DFT results

[optB86b-vdW] Ni2ZrAl (space group Fm-3m): magnetic moment per atom = 0.00 μ_B/atom
[PBE+D3] CsCl-type ZrIr: magnetic moment per atom = 0.00 μ_B/atom
[rVV10] L12 ScRh₃: magnetic moment per atom = 0.00 μ_B/atom
[HSE06+D3] MnAl2O4 spinel (space group Fd-3m) (remark: D3 may have made this false; in its own antiferromagnetic order): magnetic moment per atom = 0.00 μ_B/atom
[revTPSS] cubic iron(II) oxide (FeO) (space group Fm3̄m) (remark: in its own antiferromagnetic order): magnetic moment per atom = 0.00 μ_B/atom
[MS2] fcc iridium (space group Fm3̄m): magnetic moment per atom = 0.00 μ_B/atom
[PBE] Heusler Cu₂NiSn: magnetic moment per atom = 0.00 μ_B/atom
[vdW-DF-cx] tetragonal Na₂Ti₂As₂O (space group I4/mmm): magnetic moment per atom = 0.03 μ_B/atom
[r2SCAN+D3] eta-Ti₄Ni₂O: magnetic moment per atom = 0.38 μ_B/atom
[r2SCANh] trigonal Co₄Nb₂O₉ (space group P3̄c1) (remark: in its own antiferromagnetic order): magnetic moment per atom = 0.00 μ_B/atom
[BLYP] tetragonal Zr₂Ga (space group I4/mcm): magnetic moment per atom = 0.00 μ_B/atom
[revTPSS] CaCu5-type LaNi5 (space group P6/mmm): magnetic moment per atom = 0.25 μ_B/atom
[RPBE] Heusler Rh₂MnGe (remark: in its own antiferromagnetic order): magnetic moment per atom = 0.00 μ_B/atom [measured: saturation moment per atom 1.07 μB (L21, spontaneous magnetisation at 4.2 or 5 K)]
[r2SCAN] B2 YIr (space group Pm3̄m) (remark: in its own antiferromagnetic order): magnetic moment per atom = 0.00 μ_B/atom
[vdW-DF2] rhombohedral vanadium(III) chloride (VCl₃) (space group R3̄): magnetic moment per atom = 0.50 μ_B/atom
[revPBE+D3] C15 ZrZn₂: magnetic moment per atom = 0.30 μ_B/atom [measured: saturation moment per atom 0.05667 μB (quoted from earlier work)]
[MS2] cubic nickel orthosilicate (Ni₂SiO₄) (space group Fd3̄m) (remark: in its own antiferromagnetic order): magnetic moment per atom = 0.00 μ_B/atom
[optB86b-vdW] CePt (space group Cmcm): magnetic moment per atom = 0.30 μ_B/atom
[r2SCAN+rVV10] YbFe2O4 (space group R-3m): magnetic moment per atom = 0.12 μ_B/atom
[r2SCAN+D4] MnP-type iridium monosilicide (space group Pnma): magnetic moment per atom = 0.00 μ_B/atom
[r2SCAN] cubic GdPd₃ (space group Pm3̄m): magnetic moment per atom = 1.78 μ_B/atom [measured: saturation moment per atom 1.75 μB (cubic AuCu3 type, 1.8 K, isothermal magnetisation)]
[LAK] orthorhombic La₃Ni (space group Pnma): magnetic moment per atom = 0.26 μ_B/atom
[r2SCAN] L12 Zr₃Al: magnetic moment per atom = 0.00 μ_B/atom
[RPBE] CaMn2O4 (space group Pbcm) (remark: in its own antiferromagnetic order): magnetic moment per atom = 0.00 μ_B/atom
[optB86b-vdW] Heusler Co2MnSi (space group Fm-3m): magnetic moment per atom = 1.25 μ_B/atom [measured: saturation moment per atom 1.27 μB (full-Heusler, bulk)]
[optB86b-vdW] tetragonal barium manganese arsenide (BaMn₂As₂) (space group I4/mmm) (remark: in its own antiferromagnetic order): magnetic moment per atom = 0.00 μ_B/atom
[revPBE] hexagonal CeCo₃B₂ (space group P6/mmm): magnetic moment per atom = 0.00 μ_B/atom
[RPBE] bcc molybdenum: magnetic moment per atom = 0.00 μ_B/atom
[PBE] BaY2CuO5 (space group Pnma) (remark: in its own antiferromagnetic order): magnetic moment per atom = 0.00 μ_B/atom
[B3LYP] berthierite (FeSb2S4) (space group Pnma) (remark: in its own antiferromagnetic order): magnetic moment per atom = 0.00 μ_B/atom
[HSEsol] orthorhombic Gd211 (BaGd₂CuO₅) (space group Pnma) (remark: in its own antiferromagnetic order): magnetic moment per atom = 0.00 μ_B/atom
[MS2] Cu2MnAl Heusler alloy (space group Fm-3m): magnetic moment per atom = 0.92 μ_B/atom [measured: saturation moment per atom 1.03 μB (L21, spontaneous magnetisation at 4.2 or 5 K)]